Computed values

With r2SCAN meta-GGA, we obtain for BaRh3Ge2 [P6/mmm] a calculated bandgap energy of 0.00 eV.
Calculations on C1 Ga1 Ta2 [R-3m] with DFT (PBEsol) yield a volume per atom of 14.2 A^3/atom.
Calculations on Co2 Fe1 Si1 [Fm-3m] (+3% [111] uniaxial strain) with DFT (PBEsol) yield an electronic density of states near the Fermi level (within about 0.2 eV) of 1.228 states/eV per atom, a Fermi velocity averaged over the Fermi surface of 2.081 10⁵ m/s, a DOS spin polarization near E_F of -69.96 %, a maximum atom-resolved spin moment of 2.695 μ_B, a magnetocrystalline anisotropy energy E_MCA (positive favors an easy axis) of 0.037 meV per atom and a magnetocrystalline anisotropy energy density (positive for an easy axis) of 0.542 MJ/m³. Measurements on unstrained Co2 Fe1 Si1 (L2_1 full Heusler, Fm-3m) find an ordered moment of 2.6 μB (for Fe, 300 K, XMCD at L2).
Calculations on Al2 Co1 Ir2 Ti2 V1 [P-4m2] (100% unlike-species pairs, P-4m2 ordering) with BEEF-vdW yield an electronic density of states near the Fermi level (within about 0.4 eV) of 0.451 states/eV per atom, a DOS spin polarization near E_F of -19.97 % and a maximum atom-resolved spin moment of 1.977 μ_B.
With HSE06 hybrid DFT, we obtain for Ga1 La2 Ru2 Si1 [P4mm] a calculated bandgap energy of 0.00 eV.
With r2SCAN meta-GGA, we obtain for Ag2 Hg1 Pb1 S2 Te2 [C2] (-1% [010] uniaxial strain) a volume per atom of 29.7 A^3/atom.
Calculations on O4 Sb1 Sn1 [I-4m2] with MACE-MPA-0 (machine-learned potential) yield a bulk modulus of 126 GPa.
Calculations on In5Ga2P5As2 [Imm2] with DFT (PBEsol) yield an E_form of -0.23 eV per atom.